Benchmark for CsGd2Ag3Te5 (Cmcm)

### Volume
| source | value | notes |
|---|---|---|
| r²SCAN | 32.03 Å³/atom | calculated |
| r²SCAN+rVV10 | 31.17 Å³/atom | calculated |
| PBE+U | 32.44 Å³/atom | calculated |
| expt. | 31.20 Å³/atom | 293 K, diffraction |